r2SCAN run on rock-salt lead selenide [Fm-3m, #225] finished: shear modulus = 30 GPa, Young's modulus = 74 GPa [measured: shear modulus 26.2 GPa (isotropic average of measured elastic constants), Young's modulus 65.2 GPa (rock salt, ultrasonic sound velocity)]
r2SCAN run on Ca3La3(BO3)5 [P63mc, #186] finished: shear modulus = 61 GPa, Young's modulus = 156 GPa
r2SCAN run on ErBi2O4I [P4/mmm, #123] finished: shear modulus = 43 GPa, Young's modulus = 108 GPa
r²SCAN+rVV10 run on Sr2CaUO6 [P21/c, #14] finished: shear modulus = 52 GPa, Young's modulus = 136 GPa